Computed values

- orthorhombic CrTaN$_{2}$ [#44]: PET-OMat-S (machine-learned potential) volume 9.6 Å³/atom
- rhombohedral ordered Ga$_{0.5}$Al$_{0.5}$P [#160]: GFN1-xTB (tight binding) volume 23.0 Å³/atom
- cubic CaCl$_{2}$ [#225]: RPBE volume 27.1 Å³/atom; vs experimental value: CaCl2 (Pnnm): volume 28.09 Å³/atom (diffraction)
- cubic AgSe [#225]: PBEsol volume 19.7 Å³/atom
- orthorhombic ordered W$_{0.5}$Mo$_{0.5}$N [#25], biaxially strained by -3% in the (100) plane: PBE volume 9.9 Å³/atom
- tetragonal TiHfSr$_{2}$O$_{6}$ [#123], at a pressure of 6 GPa: PBEsol volume 12.4 Å³/atom
- monoclinic ZrSi$_{3}$O$_{8}$ [#12]: rigid-ion Morse (force field) volume 9.4 Å³/atom
- fct PtCo: PBEsol volume 12.9 Å³/atom; vs experimental value: volume 13.34 Å³/atom (diffraction)
- trigonal AlInSeTe [#156]: LDA volume 28.5 Å³/atom
- monoclinic ordered PtSi$_{0.75}$Ge$_{0.25}$ [#6], biaxially strained by +1.5% in the (001) plane: r2SCAN volume 15.7 Å³/atom
- orthorhombic Mn$_{2}$LiNaF$_{7}$ [#44]: PBE+U volume 14.1 Å³/atom
- rhombohedral AgSbS$_{2}$ [#160]: r2SCAN volume 23.6 Å³/atom; vs experimental value: AgSbS2 (C2/c): volume 23.17 Å³/atom (diffraction)